DFT results

We ran PET-OMat-S (machine-learned potential) on Zr<sub>2</sub>Ti<sub>3</sub>N<sub>5</sub> (space group Immm, No. 71) and found that its V/N is 10.7 Å^3/atom.

Experimentally, CuI (F-43m) has a bulk modulus of 35.5 GPa. When γ-CuI is calculated with DFT (LDA), the bulk modulus B is 62 GPa.

When In<sub>4</sub>GaSb<sub>2</sub>As<sub>3</sub> (space group R3m, No. 160) is calculated with PET-MAD-S 1.6 (machine-learned potential), the formation energy from the elements is -0.28 eV per atom.

Measurements on GeO2 (P42/mnm) find a volume of 9.20 Å³/atom (diffraction). When ideal β-cristobalite GeO<sub>2</sub> is calculated with MACE-MPA-0 (machine-learned potential), the V/N is 21.4 Å^3/atom.

Experimentally, unstrained MgO (Fm-3m) has a volume of 9.35 Å³/atom (300 K, diffraction). We ran PBE+D3(BJ) on MgO (-1.5% strain applied along the [110] axis) and found that its V/N is 9.2 Å^3/atom.

We ran SevenNet-0 (machine-learned potential) on TiFe<sub>3</sub>O<sub>6</sub> (space group R3, No. 146) and found that its V/N is 10.7 Å^3/atom.

We ran DFT (PBE) on ScGe2SbTe5 (space group P3m1) (-0.75% biaxial strain in the (0001) plane) (remark: doubtful) and found that its CBM effective mass is 0.47 m₀.

We ran PET-OMAD-S (machine-learned potential) on AgCu2Al (space group R3m) and found that its V/N is 13.4 Å^3/atom.

Measurements on unstrained MgGeO3 (C2/c) find a volume of 10.88 Å³/atom (293 K, diffraction). When clinopyroxene MgGeO<sub>3</sub> (space group C2/c, No. 15) (+1.2% strain applied along the [001] axis) is calculated with DFT (LDA), the V/N is 10.8 Å^3/atom.

Experimentally, unstrained PtFe (P4/mmm) has a saturation moment per atom of 1.7 μB (magnetization). We ran DFT (PBEsol) on PtFe (space group R-3m, No. 166) ((0001) plane strained biaxially by -1%) (remark: not the ground state) and found that its magnetic moment is 0.00 μB per atom.

Experiment gives NbC (Fm-3m) a C44 of 150 GPa (rock salt, single crystal). When cubic NbC is calculated with AM05, the elastic constant C<sub>44</sub> is 173.6 GPa.

When InGa<sub>3</sub>Al<sub>2</sub>N<sub>6</sub> (space group P3m1, No. 156) is calculated with HSE06@PBE, the calculated smallest valence-to-conduction band gap at the same k-point is 2.191 eV.

We ran DFT (PBEsol) on Si<sub>3</sub>CO<sub>8</sub> (space group C2, No. 5) ((001) plane strained biaxially by -0.75%) and found that its V/N is 11.5 Å^3/atom.

Experimentally, SrSnO3 (Pnma) has an optical gap of 3.88 eV (298 K, direct allowed transition, undoped, UV-visible absorption). When cubic SrSnO3 (space group Pm-3m) is calculated with GW (G0W0@LDA), the calculated bandgap is 3.22 eV.

When SnGe<sub>3</sub>C<sub>4</sub> (space group R-3m, No. 166) is calculated with PW91 (remark: doubtful: it includes the strain energy of another functional's geometry), the formation energy from the elements is 0.68 eV per atom.

We ran r2SCAN+D3(BJ) on B2 LiMg and found that its N(E) within ~0.2 eV of E<sub>F</sub> is 0.381 states/eV per atom, its average v<sub>F</sub> is 9.977 10⁵ m/s, its G<sub>H</sub> is 18.87 GPa, its E<sub>VRH</sub> is 46.17 GPa, its elastic constant C<sub>11</sub> is 39.31 GPa and its elastic constant C<sub>12</sub> is 22.08 GPa.

Experimentally, NiFe (alloy, Fm-3m) has an ordered moment of 2.6 μB (for Fe, neutron diffuse scattering). We ran PW91 on NiFe (space group P4mm, No. 99) and found that its N(E) within ~0.2 eV of E<sub>F</sub> is 0.748 states/eV per atom, its DOS spin polarization near E<sub>F</sub> is -43.20 % and its largest single-site spin moment (m<sub>max</sub>) is 2.658 μ_B.

We ran DFT (PBE) on SnGeSi<sub>2</sub>O<sub>8</sub> (space group P1, No. 1) ((001) plane strained biaxially by -0.5%) and found that its d<sub>max</sub> from Sn to its first coordination shell is 1.977 Å and its out-of-plane strain ε<sub>⊥</sub> for the (001) orientation is 0.139 %.

We ran DFT (PBE) on a sheet of SnZrSe<sub>2</sub>Te<sub>2</sub> (under an in-plane biaxial strain of +1.2%) and found that its total energy per atom referenced to zero strain is 2.386 meV/atom and its average in-plane stress (tensile positive) is 0.690 N/m.

We ran MACE-MPA-0 (machine-learned potential) on GaAlO<sub>3</sub> (space group Pnma, No. 62) and found that its energy per atom referenced to the R3 structure is 84.77 meV/atom.

We ran AM05 on MgZnHgTe<sub>3</sub> (space group Imm2, No. 44) and found that its direction-averaged hole mass m<sub>h</sub> (harmonic mean) is 0.176 m₀.

When MgZn<sub>2</sub>O<sub>3</sub> (space group P3m1, No. 156) is calculated with MACE-MPA-0 (machine-learned potential), the elastic constant C<sub>44</sub> is 37.91 GPa.

When a sheet of ZrS<sub>2</sub> is calculated with DFT (PBE), the CBM depth below vacuum is 5.26 eV.

When KBaTiNbO6 (space group F-43m) is calculated with WC (remark: doubtful: it includes the strain energy of another functional's geometry), the formation energy from the elements is -2.90 eV per atom.

When a sheet of VZrSe<sub>4</sub> (under an in-plane biaxial strain of +3.6%) is calculated with DFT (PBEsol), the E<sub>vac</sub> − E<sub>F</sub> is 5.66 eV.

When HfTi<sub>3</sub>O<sub>8</sub> (space group C222, No. 21) (+2.25% strain applied along the [100] axis) is calculated with SCAN (remark: doubtful), the direction-averaged hole mass m<sub>h</sub> (harmonic mean) is 2.189 m₀.

We ran DFT (PBEsol) on Ti<sub>3</sub>Ta<sub>2</sub>Co<sub>4</sub>Cu (space group P4mm, No. 99) and found that its N(E) within ~0.2 eV of E<sub>F</sub> is 1.141 states/eV per atom, its DOS spin polarization near E<sub>F</sub> is -3.52 % and its largest single-site spin moment (m<sub>max</sub>) is 1.002 μ_B.

We ran optB88-vdW on CsSbP<sub>2</sub>O<sub>8</sub> (space group P-3, No. 147) (under uniaxial strain of +1.6% in the [0001] direction, other dimensions fixed) and found that its calculated bandgap is 2.52 eV.

We ran DFT (PBEsol) on HfTiO<sub>4</sub> (space group Pc, No. 7) (remark: without LO-TO splitting) and found that its ω<sub>max</sub>(Γ) is 773 cm-1.

We ran DFT (PBEsol) on Pb<sub>3</sub>Ti<sub>2</sub>SiO<sub>9</sub> (space group P4/mmm, No. 123) (under an applied pressure of 2.5 GPa) and found that its CBM effective mass is 0.61 m₀.

We ran SevenNet-0 (machine-learned potential) on ZrTi<sub>2</sub>VS<sub>8</sub> (space group P2/m, No. 10) and found that its softest optical mode frequency at q = 0 (negative if unstable) is 60.88 cm-1.

We ran PET-OMat-S (machine-learned potential) on Fe<sub>4</sub>Co<sub>2</sub>PtNi (space group C2/m, No. 12) ((001) plane strained biaxially by -1%) and found that its V/N is 11.8 Å^3/atom.